Task: estimate the PET-OMat-S (machine-learned potential) result for ZrTiFe₂Ir₂Al₂ (space group P4̄m2, #115).
Answer: average volume per atom 14.2 A^3/atom

Q: What does r2SCAN give for double perovskite Ba₂CoWO₆?
A: The average volume per atom is 13.2 A^3/atom.
Measurements on it find a volume of 13.30 Å³/atom (diffraction).

Q: What does r2SCAN give for RuCoAg₂Al₆ (space group P3m1, #156) ((101̄0) plane strained biaxially by -3.6%)?
A: The average volume per atom is 15.2 A^3/atom.

Q: What does r2SCAN give for AgAu3Hg4S4 (space group P-1) (-1.5% biaxial strain in the (100) plane)?
A: The average volume per atom is 24.4 A^3/atom.

Task: estimate the LDA result for Ca₂Ti₂O₅ (space group P4/mmm, #123).
Answer: average volume per atom 11.5 A^3/atom

Q: What does PBEsol give for Sr2HfS4 (space group Pbam)?
A: The average volume per atom is 24.1 A^3/atom.

Q: What does r2SCAN give for CuCPS (space group R3m, #160) (R3m ordering, 55% unlike pairs)?
A: The average volume per atom is 20.1 A^3/atom.

Q: What does rev-vdW-DF2 give for Hf₅S₆Te₄ (space group P3m1, #156)?
A: The average volume per atom is 25.1 A^3/atom.

Task: estimate the MACE-MPA-0 (machine-learned potential) result for URh₂Ge₂ (space group I4/mmm, #139) (+1.6% axial strain in the [100] direction).
Answer: average volume per atom 17.8 A^3/atom

Task: estimate the PBEsol result for CdZnGe₂As₄ (space group I4̄, #82) (+1.6% axial strain in the [001] direction).
Answer: average volume per atom 23.9 A^3/atom

Task: estimate the PET-OMat-S (machine-learned potential) result for CoNiAl₅ (space group R3m, #160).
Answer: average volume per atom 14.1 A^3/atom

Q: What does PBEsol give for MnRu₂Li (space group R3̄m, #166)?
A: The average volume per atom is 11.8 A^3/atom.